First-principles data

Calculations on Cu<sub>5</sub>Te<sub>2</sub>S<sub>2</sub> (C2/m, No. 12) with r2SCAN yield a volume of 19.5 Å³/atom.
With r2SCAN, we obtain for RuIr<sub>6</sub>Ga (P4/mmm, No. 123) a volume of 14.1 Å³/atom.
With r2SCAN, we obtain for Y2Pd4CuSb3 (P-4m2) a volume of 20.5 Å³/atom.
Calculations on Sr5Pd6P6 (Pmma) with r2SCAN yield a volume of 20.6 Å³/atom.
With r2SCAN, we obtain for LiBiHgF6 (P-31c) a volume of 14.5 Å³/atom.
Calculations on RbKSiSeS2 (C2/m) with r2SCAN+rVV10 yield a volume of 29.1 Å³/atom.
Calculations on Y2AuB2 (Cmmm) with r2SCAN yield a volume of 16.9 Å³/atom.
With r2SCAN, we obtain for K<sub>3</sub>SmGa<sub>3</sub>B<sub>12</sub>S<sub>12</sub>I (P6<sub>3</sub>22, No. 182) a volume of 21.1 Å³/atom. Measurements on K3SmGa3B12S12I (P6322) find a volume of 21.05 Å³/atom (293 K, diffraction).
With r2SCAN, we obtain for MgCu<sub>5</sub>Au<sub>7</sub> (Imm2, No. 44) a volume of 15.8 Å³/atom.
With r2SCAN, we obtain for SrPu<sub>2</sub>O<sub>8</sub> (C2/m, No. 12) a volume of 17.1 Å³/atom.
With r2SCAN+U, we obtain for CsNa<sub>2</sub>CeBr<sub>6</sub> (R3, No. 146) a volume of 36.0 Å³/atom.
With r2SCAN, we obtain for Ni<sub>2</sub>Pt<sub>6</sub>Al (C2/m, No. 12) a volume of 14.2 Å³/atom.